When hexagonal NiCo₃ (P-6m2, no. 187) (at 8 GPa) is calculated with GGA-PBEsol, the average volume per atom is 10.0 Å³ per atom. We ran r2SCAN+rVV10 on tetragonal Co₂TiGe (P4₂/mmc, no. 131) (remark: doubtful: it includes the strain energy of another functional's geometry) and found that its relative energy vs. Fm-3m ordering is 217.7 meV/atom. We ran HSE12s on trigonal HfLaSbO₆ (P312, no. 149) and found that its electron effective mass m* is 0.51 m0. We ran GGA-PBEsol on triclinic CuS₂O₇ (P-1, no. 2) (remark: doubtful) and found that its harmonic mean of the directional hole effective masses is 4.458 m0 and its highest spin magnetic moment among all atomic sites is 0.659 Bohr magnetons. We ran HSEsol on tetragonal Cd₅Ag (I4/mcm, no. 140) and found that its density of electronic states g(E) within roughly 0.4 eV on either side of the Fermi level is 0.259 states/eV per atom. When monoclinic Cd₃Ag₂Au₄ (C2/m, no. 12) (-0.8% biaxial strain in the (010) plane) is calculated with r2SCAN+D3(BJ), the average volume per atom is 18.2 Å³ per atom. We ran GGA-PBEsol on trigonal Pd₂TeSe₆ (P-31m, no. 162) and found that its a is 6.674 Å, its unit-cell edge length c is 4.864 Å, its density ρ is 7.207 g/cm3 and its ⟨d_NN⟩ is 2.580 Å. We ran GGA-PBEsol on tetragonal Ni₂AgCu₅ (I4/mmm, no. 139) and found that its E_form is 0.06 eV atom⁻¹. We ran PET-OMAD-S (machine-learned potential) on rhombohedral YLaSbP (R3m, no. 160) and found that its E_form is -1.32 eV atom⁻¹. When Sc3Pb7 (Cmmm) (on the lattice of Gd3Pb7) is calculated with HSE06, the density of electronic states g(E) within roughly 0.2 eV on either side of the Fermi level is 0.505 states/eV per atom. We ran r2SCANh on rhombohedral ScSiSe₃ (R-3, no. 148) (+1.5% biaxial strain in the (0001) plane) and found that its computed band gap is 2.13 eV. We ran r²SCAN on Cr5B3 (I4/mcm) (-0.75% biaxial strain in the (001) plane) and found that its average volume per atom is 8.9 Å³ per atom. Measurements on unstrained Cr5B3 (I4/mcm) find a volume of 9.91 Å³/atom (diffraction). When orthorhombic NiNa₂S₂ (Ibam, no. 72) is calculated with r²SCAN (remark: not the ground state), the density of electronic states g(E) within roughly 0.2 eV on either side of the Fermi level is 0.401 states/eV per atom, the electron spin polarization in an energy window around E_F is -91.44 % and the highest spin magnetic moment among all atomic sites is 1.294 Bohr magnetons. When tetragonal CBrN (I4mm, no. 107) is calculated with SevenNet-0+D3(BJ) (machine-learned potential), the E_form is 0.37 eV atom⁻¹. When CBrN (Pmmn) is measured, the formation enthalpy is 33.58 kcal/mol (298 K). When triclinic Cr₁₀WMn (P-1, no. 2) is calculated with r²SCAN, the average volume per atom is 11.7 Å³ per atom. We ran DD-r2SCANH on triclinic AlAgFBr₃ (P1, no. 1) and found that its computed band gap is 5.87 eV. When monoclinic In₂Cu₂Te₃S (C2, no. 5) (+0.8% uniaxial strain along [001]) is calculated with r²SCAN, the average volume per atom is 27.8 Å³ per atom. We ran r2SCAN+D3(BJ)-ATM on monoclinic C₁₃H₁₀N₄O₅ (C2, no. 5) (+3% biaxial strain in the (010) plane) (remark: doubtful) and found that its harmonic mean of the directional hole effective masses is 5.476 m0. We ran rVV10 on monoclinic BaGe₃Te₄ (Pm, no. 6) and found that its average volume per atom is 33.1 Å³ per atom. We ran WC on orthorhombic ReSnS₄ (Pmma, no. 51) (remark: doubtful: the cells may differ in a second way, such as a distortion that only some of them made, so their differences needn't come from the stated change) and found that its E_form is -0.30 eV atom⁻¹. When RbIn2TiCl6 (R3) (+0.75% biaxial strain in the (0001) plane) is calculated with GGA-PBEsol, the a is 7.554 Å, the unit-cell edge length c is 18.43 Å, the density ρ is 3.149 g/cm3, the ⟨d_NN⟩ is 2.614 Å, the shortest In nearest-neighbour distance is 3.056 Å and the longest center-to-vertex distance in the In coordination polyhedron is 3.218 Å. We ran GGA-PBEsol on Cr3Si-type PtV₃ (+2% biaxial strain in the (001) plane) and found that its average volume per atom is 13.8 Å³ per atom. Experiment gives unstrained PtV3 (Pm-3n) a volume of 13.95 Å³/atom (diffraction). When tetragonal CaHF (P4/nmm, no. 129) is calculated with TPSS, the computed band gap is 3.14 eV. We ran HSE06@PBE on orthorhombic LuLaO₃ (Pnma, no. 62) (-1.2% biaxial strain in the (100) plane) (remark: doubtful: a single step from semilocal orbitals may not be sound here) and found that its computed band gap is 7.44 eV. When unstrained LuLaO3 (perovskite, Pnma) is measured, the optical gap is 5.6 eV.